Computed values

MnNi6Ga (P4/mmm), -1.6% uniaxial strain along [001] by DFT (PBEsol) → mean atomic volume 10.8 Å3/atom
AgGaSe2O8 (C2/m), +3.6% uniaxial strain along [001], other dimensions held by HSE12s → calculated lowest direct bandgap 4.030 eV
CS2 (Pbcn), at 1.5 GPa by HSE06+D3 → mean atomic volume 24.1 Å3/atom
GaAl3P3As (R3m) by HSE06 hybrid DFT → calculated band gap 1.98 eV
CaAgAuGeS4 (C2) by HSE06 hybrid DFT (remark: doubtful: it includes the strain energy of another functional's geometry) → formation energy from the elements -0.73 eV/atom
ordered ZrTaSe3.5Te0.5 (Pm) by rev-vdW-DF2 → formation energy from the elements -0.98 eV/atom
α-MnSO4, -3.6% biaxial strain in the (001) plane, other dimensions held by DFT (PBEsol) → frequency of the lowest Γ-point optical mode (negative values denote imaginary frequencies) 16.87 cm^-1
MgLa2Te4 (R-3m) by optB88-vdW → formation energy from the elements -1.32 eV/atom
In5Bi3S3 (Pmm2) by DFT (PBEsol) → calculated band gap 0.00 eV
Mo3S4Te2 (P3m1), -3% biaxial strain in the (0001) plane, other dimensions held by vdW-DF3-opt2 → calculated band gap 0.00 eV
ZrPd2Sb (P63/mmc) by HSE06 hybrid DFT → mean atomic volume 18.5 Å3/atom
Mg3P2 (C2/m), -0.8% biaxial strain in the (001) plane by DFT (PBEsol) → mean atomic volume 19.5 Å3/atom [measured: unstrained Mg3P2 (Pn-3m): volume = 20.75 Å³/atom (diffraction)]
Ge7Si (P-4m2), +1% uniaxial strain along [100] by GFN1-xTB (tight binding) → E_strained − E_unstrained 0.637 meV per atom, uniaxial stress (+ tensile, − compressive) 0.835 GPa
InAl4P4As (R3m) by HSE06 hybrid DFT → mean atomic volume 21.9 Å3/atom
RbFeF6 (R-3m) by r2SCAN meta-GGA → volumetric mass density 3.532 g/cm^3, mean nearest-neighbor separation 1.905 Å, cell length a 7.522 Å, unit-cell edge length c 7.348 Å, average distance from the Fe site to its 6 nearest neighbors 1.760 Å
NbMn8Ru3 (P3m1) by SevenNet-0 (machine-learned potential) (remark: without LO-TO splitting) → ω_max(Γ) 365 cm^-1